DFT results

When Hf$_3$O$_8$Sn in #3 is calculated with evGW@r2SCAN, the theoretical direct gap E$_g$,dir is 6.550 eV.
We ran MS-PBEl on AlCs$_2$H$_6$Na in #225 and found that its theoretical direct gap E$_g$,dir is 3.063 eV.
We ran evGW0@r2SCAN on ScAs3Se6 in R3m and found that its theoretical direct gap E$_g$,dir is 1.080 eV.
When HgCd3S4 in P-4m2 is calculated with LDA, the theoretical direct gap E$_g$,dir is 0.423 eV.
We ran DD-RSH-CAM on wurtzite ZnTe in P63mc (+1.12% shear strain between [0001] and [1-100]) and found that its theoretical direct gap E$_g$,dir is 2.475 eV. In experiments on ZnTe (P63mc), the band gap is 2.3 eV (nanostructure, micro-photoluminescence of single nanowires at room temperature).
We ran mTASK on Al$_3$As$_3$GaSb in #8 ((100) biaxial strain, ε = -1%) and found that its theoretical direct gap E$_g$,dir is 1.964 eV.
When Ag$_2$CdGeS$_2$Te$_2$ in #42 is calculated with r2SCAN (remark: doubtful: the gap is so narrow that the bands may be crossed or inverted), the theoretical direct gap E$_g$,dir is 0.173 eV.
When AgAlCs$_2$F$_6$ in #225 is calculated with HSE06, the theoretical direct gap E$_g$,dir is 5.645 eV.
When S$_3$SeSnZr in #156 is calculated with rVV10, the theoretical direct gap E$_g$,dir is 1.054 eV.
We ran HISS on Hg$_3$MgTe$_5$Zn in #160 (uniaxial strain ∥ [11$\bar{2}$0]: +2.4%, transverse dimensions constant) and found that its theoretical direct gap E$_g$,dir is 0.752 eV, its E$_{strain}$ is 4.241 meV/atom and its applied uniaxial stress (σ > 0 for tension) is 1.690 GPa.
When GeHg$_2$P$_4$Sn in #82 is calculated with HISS, the theoretical direct gap E$_g$,dir is 1.109 eV and the directionally averaged hole effective mass (harmonic mean) is 0.160 mₑ.
When Pb$_4$SSe$_2$Te in #123 ((001) biaxial strain, ε = +1%) is calculated with HSE06, the theoretical direct gap E$_g$,dir is 0.642 eV.
When KLiSe in #187 is calculated with QSGW, the theoretical direct gap E$_g$,dir is 4.610 eV.
We ran PBEsol on Mg$_2$SeTe in #156 ((0001) biaxial strain, ε = -1.5%) and found that its theoretical direct gap E$_g$,dir is 1.639 eV.
We ran DD-r2SCANH on Ge$_3$S$_2$Sn$_2$Te$_3$ in #8 (-1% [100] uniaxial strain) and found that its theoretical direct gap E$_g$,dir is 0.788 eV.
We ran PBEsol on O$_8$TiZr$_3$ in #215 ((001) biaxial strain, ε = +0.8%) and found that its theoretical direct gap E$_g$,dir is 3.423 eV.
We ran PBEsol on AlBa$_2$NbO$_6$ in #225 (under 1.5 GPa pressure) and found that its theoretical direct gap E$_g$,dir is 3.104 eV.
We ran optPBE-vdW on beta-CCuNS in #186 ((10$\bar{1}$0) biaxial strain, ε = -1%) and found that its theoretical direct gap E$_g$,dir is 2.222 eV. In the lab, CCuNS (rhombohedral beta-CCuNS, R3m) shows a smallest direct gap of 3.84 eV (film, UV-vis absorption).
When AsB$_4$P$_2$Sb in #115 is calculated with HSE06, the theoretical direct gap E$_g$,dir is 1.527 eV.
When AlInN$_2$ in #156 (+0.75% [0001] uniaxial strain) is calculated with HSE06, the theoretical direct gap E$_g$,dir is 1.680 eV. When Al0.5In0.5N (alloy, wurtzite, P63mc) is measured, the optical gap is 2.56 eV (film, sputtered on sapphire, degenerate n-type 10^20-10^21 cm-3, Burstein-Moss shifted).
When OSr in #186 (at the lattice parameters of BaO) is calculated with WC, the theoretical direct gap E$_g$,dir is 2.151 eV. As measured, OSr (Fm-3m) has a smallest direct gap of 5.79 eV (at X, at an unstated temperature, by optical measurements, on a single crystal).
We ran HSE06 on O$_2$Sr in #63 (+0.75% [001] uniaxial strain) and found that its theoretical direct gap E$_g$,dir is 4.795 eV.
We ran PBEsol on CdPb$_3$S$_2$Se$_2$ in #160 and found that its theoretical direct gap E$_g$,dir is 0.393 eV.
We ran HSE06+D3 on AsBGaN in #187 (under 0.5 GPa pressure) and found that its theoretical direct gap E$_g$,dir is 0.634 eV.
When tetragonal P$_2$Zn is calculated with DD-r2SCANH, the theoretical direct gap E$_g$,dir is 2.359 eV. As measured, it has a smallest direct gap of 2.46 eV (optical spectra).
We ran B1WC on Al$_5$P$_4$Sb in #82 ((001) biaxial strain, ε = -3%) and found that its theoretical direct gap E$_g$,dir is 2.127 eV.
We ran PBEsol on Cd4S3Te in Cm and found that its theoretical direct gap E$_g$,dir is 0.349 eV.
We ran mBEEF on MgCdZn2O4 in P-42m and found that its theoretical direct gap E$_g$,dir is 1.516 eV.
We ran HSE06 on HfO$_3$Sn in #160 ((0001) biaxial strain, ε = -4.5%) and found that its theoretical direct gap E$_g$,dir is 3.688 eV.
When RbK3Na2As2 in P3m1 (-1% uniaxial strain along [11-20]) is calculated with N12-SX, the theoretical direct gap E$_g$,dir is 0.664 eV, the E$_{strain}$ is 0.379 meV/atom and the applied uniaxial stress (σ > 0 for tension) is -0.319 GPa.
When Cl$_6$Mo in #162 (under 0.5 GPa pressure) is calculated with LDA, the theoretical direct gap E$_g$,dir is 0.639 eV.
We ran LDA on Mg3Ga2O6 in R3m (-1.6% biaxial strain in the (0001) plane) and found that its theoretical direct gap E$_g$,dir is 2.863 eV.